crystal & symmetry & system & method & remark & highest-frequency Γ mode without LO–TO splitting [1/cm] & lab value \\
\hline
AgNiCu$_{2}$ & P4mm & - & PBEsol & without LO-TO splitting & 259 & - \\
Mg3SSeTe & No. 156 & - & PBE & without LO-TO splitting & 343 & - \\
LaRh$_{3}$B & Pm-3m & +0.75% uniaxial strain along [001] & PBEsol & without LO-TO splitting & 493 & - \\
SnSiGe$_{2}$ & P-4m2 & -1% uniaxial strain along [100] & LDA & without LO-TO splitting & 372 & - \\
B$_{2}$NP & Cmm2 & - & PBE+D3(BJ) & without LO-TO splitting & 1241 & - \\
TiWCo$_{2}$ & P4/mmm & - & MACE-MPA-0 (machine-learned potential) & without LO-TO splitting & 227 & - \\
Ga4As3Sb & Amm2 & - & WC & without LO-TO splitting & 259 & - \\
HfSeTe & - & nanosheet, +3% biaxial strain in its plane & MACE-MPA-0 (machine-learned potential) & without LO-TO splitting & 185 & - \\
wurtzite LiI & - & - & PBEsol & without LO-TO splitting & 307 & LiI (Fm-3m): highest zone-centre phonon 144 cm⁻¹ (film, far-infrared transmission) \\
FeNi$_{2}$ & I4/mmm & - & EAM (force field) & without LO-TO splitting & 262 & - \\
Al$_{2}$PSb & R3m & -2.4% biaxial strain in the (11-20) plane & LDA & without LO-TO splitting & 444 & - \\
WS$_{2}$ & - & nanosheet, +1% uniaxial strain along a shortest lattice vector & rSCAN & without LO-TO splitting & 437 & - \\